Computed values

Crystal	Space group	System	Functional	Remark	Result	measured
Y3PSb2	I4/mmm	(001) facet, thickness t = 8.9 Å	PBEsol	-	surface energy per unit area 0.51 J m⁻²	-
NaCl-type gallium antimonide	-	-	r2SCAN	-	mean atomic volume 23.6 Å³/atom	-
Pt7Ni2	P-31m	(11-20) surface, 4.7 Å film	PBEsol	-	mean density of states in a window of roughly ±0.2 eV centred on EF 1.607 states/eV per atom; spin polarization around the Fermi energy -19.57 %; largest on-site spin moment 0.644 Bohr magnetons	-
Hf3NbC4	Cmmm	neutral Hf vacancy (site 1 of 2), 32-atom cell	r2SCAN	doubtful: the cell's symmetry or starting geometry may have kept it from a lower structure	mean density of states in a window of roughly ±0.4 eV centred on EF 0.208 states/eV per atom	-
LiTlHgTe2	C2/m	(001) facet, thickness t = 9.1 Å	rev-vdW-DF2	doubtful: it includes the strain energy of another functional's geometry	surface energy per unit area 0.22 J m⁻²	-
CoCu2Al4	R-3m	-	r2SCAN	-	magnetization M 0.14 μ_B/atom	-
Co5Cu2	R-3m	-	r2SCAN	-	formation energy per atom 0.06 eV per atom	-
Li2BeSiTe4	I-4	Co substituting for Li (site 1 of 2), on 1 of 8 sublattice sites	HSE06	doubtful	theoretical widest band gap in the vicinity of the Fermi level 1.188 eV	-
V3Mo	-	(100) film, about 9 Å thick ({100} on the underlying cubic axes), with Nb for the outermost V	r2SCAN	-	mean density of states in a window of roughly ±0.2 eV centred on EF 1.085 states/eV per atom	-
AgInSeSO8	Cm	-	r2SCAN	-	shear modulus (VRH average) 19.91 GPa; Hill Young's modulus EH 51.36 GPa; energy relative to the composition-weighted average of AgInSe2O8 and AgInS2O8 in their C2/m forms 4.090 meV atom⁻¹; vL (polycrystal) 3.845 km s⁻¹; shear sound speed (polycrystalline) 2.091 km s⁻¹; θD from elastic constants 288.0 K	-
Sn2GeSeTe2	P3m1	neutral Se-site vacancy (next to 3 Ge and 3 Sn), 48-atom cell, chemical potentials of the pure elements	HSE06	doubtful: it includes the strain energy of another functional's geometry	ΔEf 2.62 eV	-
LaNi2GeN	C2/c	neutral N-site vacancy, simulation box of 30 atoms	GAM	-	mean density of states in a window of roughly ±0.4 eV centred on EF 0.637 states/eV per atom	-
Fe2BiSbO8	Immm	-	LDA	not the ground state	mean density of states in a window of roughly ±0.4 eV centred on EF 0.445 states/eV per atom; spin polarization around the Fermi energy -21.98 %; largest on-site spin moment 3.667 Bohr magnetons	-
Pb3Sn2SSe4	I4/mmm	(100) surface, 8.5 Å film	r²SCAN+rVV10	-	surface energy per unit area 0.37 J m⁻²	-
ordered Hf0.75Zr0.25Re2	P3m1	-	PET-MAD-S 1.6 (machine-learned potential)	-	bulk modulus K 170 GPa	-
palmierite-type Ba3Nb2O8	R-3m	Zr substituting for Ba (4-fold site), 1 in 6	LDA	doubtful: it includes the strain energy of another functional's geometry	ΔE_sub 3.69 eV	-
rocksalt chromium nitride	-	Ir substituting for Cr, on 1 of 16 sublattice sites	r2SCAN	not the ground state	mean density of states in a window of roughly ±0.4 eV centred on EF 0.339 states/eV per atom; spin polarization around the Fermi energy 93.11 %; net spin magnetization integrated over the cell 45 Bohr magnetons; largest on-site spin moment 2.661 Bohr magnetons	-
SrGe2I6	-	neutral Ge on the I site (next to 1 Ge and 2 Sr) in a sheet, simulation box of 27 atoms	r2SCAN	doubtful	theoretical widest band gap in the vicinity of the Fermi level 0.881 eV	-
ThCdNAs	R-3m	-	MS1	-	theoretical widest band gap in the vicinity of the Fermi level 0.644 eV; theoretical energy of the lowest unoccupied state relative to the highest occupied state 0.644 eV	-
Be12Au	I4/mmm	Cd substituting for Au, on 1 of 4 sublattice sites	r2SCAN	-	lattice parameter along the a axis 7.354 Å; c-axis lattice parameter 4.272 Å; average of the 20 shortest interatomic distances from the doping site 2.746 Å; volumetric strain based on volume per atom 1.106 %	-
PdSn2	Fm-3m	neutral Sn on the Pd site, simulation box of 24 atoms	r2SCAN	-	average outward displacement of the defect's nearest neighbors 0.167 Å; maximum atomic displacement in the host lattice 0.167 Å	-
ordered Mg0.5Zn0.5O	P4/nmm	(100) facet, thickness t = 7.5 Å	r²SCAN+rVV10	-	conduction band minimum below the vacuum level 3.57 eV	-
Heusler GdPd2In	-	-	PBEsol	-	mean atomic volume 19.0 Å³/atom	volume 19.27 Å³/atom (diffraction)
HfPtS3Se	Pm	two-dimensional crystal, layer number N = 1	HSE03	-	electron band mass 0.37 m_e	-